Formula	Space group	Method	Remark	Atomic volume [Å^3/atom]	measured
monoclinic Sb2TeSe2	C2/m, #12	rev-vdW-DF2	-	29	Sb2TeSe2 (R3m): volume 28.79 Å³/atom (diffraction)
PtVMoSe6	Cm	r2SCAN+rVV10	-	20	-
Au2Ag	I4/mmm	BEEF-vdW	-	19	-
hexagonal SrPtZn	P-62m, #189	LDA	-	21	-
trigonal Ta2Mo2CN	P-3m1, #164	r²SCAN	-	13	-
Ge4Si9C	Cm	HISS	-	19	-
monoclinic PbCd3S4	Cm, #8	PET-MAD-S 1.6 (machine-learned potential)	-	26	-
Ni5Au4	I4/mmm	PBEsol	-	13	-
monoclinic In4Al4P6SbAs	Cm, #8	r²SCAN	-	24	-
monoclinic Mg6Ir4ZnCdSi4	Cm, #8	r²SCAN	-	16	-
SbAsP6	R3	LDA	-	20	-
cubic PbNbF6	Fm-3m, #225	PET-MAD-S 1.6 (machine-learned potential)	-	22	-
monoclinic RhMnNi2Se8	C2/m, #12	r2SCAN+rVV10	not the ground state	19	-
brookite TiO2	Pbca, #61	PET-OMAD-S (machine-learned potential)	-	11	volume 10.72 Å³/atom (diffraction)
orthorhombic Ti3VC3	Cmcm, #63	PET-MAD-S 1.6 (machine-learned potential)	-	11	-
tetragonal CaZrV2O8	I-4m2, #119	r²SCAN	-	13	-
hexagonal Zr3Ir2RhAl3	P-62m, #189	MACE-MPA-0 (machine-learned potential)	-	17	-
orthorhombic LiO3	Imm2, #44	PET-MAD-S 1.6 (machine-learned potential)	-	9	volume 9.78 Å³/atom (diffraction)
orthorhombic Mg4CoRh3Si2	Amm2, #38	r²SCAN	-	15	-
cubic ScZrCo2	Fm-3m, #225	r²SCAN	-	16	-
monoclinic Ca2CuF8	C2/m, #12	r²SCAN	-	13	-
hexagonal BaPdO3	P6_3mc, #186	r2SCAN+rVV10	-	15	-
monoclinic ordered Ta0.5Nb0.5V5	C2/m, #12	PBEsol+SOC	-	14	-
monoclinic Sr4Ni4Sn2Si3Ge3	Cm, #8	r²SCAN	-	20	-